Calculations on K2HgGeTe4 (I-42m) with the study of doping limits (r²SCAN, against HSE06's band edges) yield a n-type doping limit below the conduction-band bottom of -0.22 eV.
Calculations on β-gallium(III) oxide (100) with r²SCAN+rVV10 yield a semilocal ionisation energy of 7.32 eV and a semilocal electron affinity of 4.27 eV. Measurements on it find an electron affinity of 4 eV (single crystal, (100) face, photoemission spectroscopy).
With r²SCAN+rVV10, we obtain for LiAgGa2 (F-43m) a density of 6.69 g/cm³, an energy above competing phases of 85 meV/atom, a cohesive energy of 2.84 eV/atom and a states at Fermi level of 0.22 per eV per atom.
With r²SCAN+U, we obtain for Sr7Cu16GaO24 (P1, triclinic) a volume of 13 Å³/atom.